alpha-NaFeO2 [No. 166]
functional: r2SCAN+U
net magnetic moment: 0.0 μB per atom
experimental value: saturation moment per atom = 1.25 μB (in a saturating field, pulsed-field magnetization to 25 T)